Simulation summary

## Ge<sub>5</sub>Nb (space group #1)
DFT-r2SCAN results
volume: 19.7 Å3/atom

## Ni<sub>3</sub>S<sub>4</sub>Zn (space group #5)
r2SCAN+rVV10 results
volume: 17.1 Å3/atom

## LaYCo2C2 (space group P42/mcm)
DFT-r2SCAN results
net magnetic moment μ: 0.00 μB/atom

## AlAsO<sub>4</sub>Sn (space group #26)
r2SCAN+rVV10 results
net magnetic moment μ: 0.00 μB/atom

## Sr2MoOS3 (space group Pca21)
DFT-r2SCAN results
volume: 21.0 Å3/atom

## tetragonal InSe<sub>2</sub>Tl (space group #140)
optB86b-vdW results
volume: 28.0 Å3/atom
observed: volume 27.90 Å³/atom (diffraction)

## Cu<sub>2</sub>O<sub>4</sub>PbPt (space group #107)
r2SCAN+U results
mass per unit volume: 6.96 g/cc
E<sub>hull</sub> (compound itself excluded from the hull): 249 meV atom⁻¹

## Pt<sub>2</sub>Sb<sub>3</sub>V (space group #1)
r2SCAN+rVV10 results
maximum local moment m<sub>max</sub>: 1.86 μ_B
saturation magnetic polarisation J<sub>s</sub>: 0.00 T
modulus of the electron spin polarization P(E<sub>F</sub>): 5 %

## AlCHf (space group #51)
DFT-r2SCAN results
volume: 13.7 Å3/atom

## SnSr (space group #63)
DFT-r2SCAN results
enthalpy of formation: -0.80 eV atom⁻¹

## Ba<sub>4</sub>Ni<sub>2</sub>O<sub>7</sub> (space group #12)
DFT-r2SCAN results
net magnetic moment μ: 0.08 μB/atom

## TiV4CrGa2 (space group R3m), double counting: fixed, bands: pbesol, kelvin: 600
PBEsol+DMFT at 600 K with a fixed double counting, paramagnetic results
band gap of the paramagnetic state from DMFT: 0.0 eV
DMFT mass renormalization: 1.99
γ<sub>DMFT</sub> per f.u.: 19.5 mJ/(mol K²)
largest screened local moment along one axis from paramagnetic DMFT: 1.79 μ_B
largest single-axis instantaneous local moment from dynamical mean-field theory: 2.75 μ_B

## LuCo4Ge2 (space group P42/mnm), (100) surface
DFT-r2SCAN results
surface energy σ: 1.82 J/m2

## Nd3Tb3CrSbTe (space group P-6), double counting: fixed, bands: r2scan, kelvin: 600
r2SCAN+DMFT at 600 K with a fixed double counting, paramagnetic results
remark: 4f levels left out; 4f moments left out
band gap of the paramagnetic state from DMFT: 0.0 eV
DMFT mass renormalization: 1.24
γ<sub>DMFT</sub> per f.u.: 28.6 mJ/(mol K²)
largest screened local moment along one axis from paramagnetic DMFT: 1.13 μ_B
largest single-axis instantaneous local moment from dynamical mean-field theory: 2.50 μ_B

## La<sub>3</sub>Mn<sub>2</sub>N<sub>6</sub> (space group #139), double counting: fixed, bands: r2scan, kelvin: 600
r2SCAN+DMFT at 600 K with a fixed double counting, paramagnetic results
band gap of the paramagnetic state from DMFT: 0.0 eV
largest screened local moment along one axis from paramagnetic DMFT: 2.11 μ_B
largest single-axis instantaneous local moment from dynamical mean-field theory: 2.64 μ_B

## MnO<sub>3</sub>Po (space group #62)
r2SCAN+U results
volume: 13.1 Å3/atom

## CrVO4 (space group Pmn21)
r2SCAN+U fit to orders results
magnon bandwidth from energy mapping: 36 meV
Weiss temperature θ from a fit to spin-configuration energies: 112 K
Curie temperature T<sub>C</sub> in the mean-field approximation (energy-mapping method): 112 K
spin-wave stiffness constant from a fit to the energies of magnetic configurations: 47 meV Å²

## Al<sub>5</sub>CoCuFe<sub>3</sub> (space group #6)
DFT-r2SCAN results
mass per unit volume: 5.74 g/cc
E<sub>hull</sub> (compound itself excluded from the hull): 32 meV atom⁻¹
cohesive energy: 4.33 eV atom⁻¹
electronic density of states at the Fermi level N(E<sub>F</sub>): 0.43 per eV per atom

## Re<sub>3</sub>W (space group #131)
DFT-r2SCAN results
shear modulus G: 138 GPa
Young modulus: 368 GPa

## CNiTh<sub>2</sub> (space group #63)
DFT-r2SCAN results
net magnetic moment μ: 0.00 μB/atom

## Na<sub>2</sub>Pb (space group #63)
DFT-r2SCAN results
mass per unit volume: 4.97 g/cc
cohesive energy: 1.89 eV atom⁻¹
electronic density of states at the Fermi level N(E<sub>F</sub>): 0.354 per eV per atom

## Ir4Si3 (space group I4/mmm)
DFT-r2SCAN results
remark: the magnetic order is undecided
maximum local moment m<sub>max</sub>: 0.28 μ_B
saturation magnetic polarisation J<sub>s</sub>: 0.00 T
modulus of the electron spin polarization P(E<sub>F</sub>): 0.00 %
magnetic energy difference ΔE = E<sub>other</sub> − E<sub>FM</sub> (lowest-energy other order): -1 meV per magnetic atom

## CoFe<sub>12</sub>Mg<sub>5</sub>O<sub>24</sub> (space group #44)
r2SCAN+U results
net magnetic moment μ: 0.00 μB/atom

## AlCr<sub>6</sub>Lu<sub>2</sub>N<sub>9</sub> (space group #148)
DFT-HSE06 results
HSE06 Young's modulus: 447 GPa
shear modulus G: 186.9 GPa
B (HSE06): 245 GPa

## K2C2N8·2H2O (space group P21/c)
r2SCAN+rVV10 results
B<sub>0</sub>: 29 GPa

## ilmenite IrMnO<sub>3</sub>
r2SCAN+U results
maximum local moment m<sub>max</sub>: 3.95 μ_B
saturation magnetic polarisation J<sub>s</sub>: 0.84 T
magnetic energy difference ΔE = E<sub>other</sub> − E<sub>FM</sub> (lowest-energy other order): 47.8 meV per magnetic atom

## HfNiSi (space group #62), (013) facet, ISPIN = 1
DFT-r2SCAN results
surface energy σ: 2.33 J/m2

## O<sub>7</sub>TiW<sub>2</sub> (space group #2)
HSE06+D3 results
enthalpy of formation: -2.24 eV atom⁻¹

## arsenopyrite-type P<sub>2</sub>Rh
r2SCAN+rVV10 results
shear modulus G: 120 GPa
Young modulus: 297 GPa

## orthorhombic Ba<sub>2</sub>O<sub>4</sub>Si (space group #62)
DFT-r2SCAN results
mass per unit volume: 5.44 g/cc
E<sub>hull</sub> (compound itself excluded from the hull): -76 meV atom⁻¹
cohesive energy: 6.14 eV atom⁻¹
observed: density 5.4 g/cm³

## FeNiSi (space group Pnma)
DFT-r2SCAN results
shear modulus G: 68 GPa
Young modulus: 181 GPa

## La4CuP4O (space group R-3m)
r2SCAN+rVV10 results
volume: 23.4 Å3/atom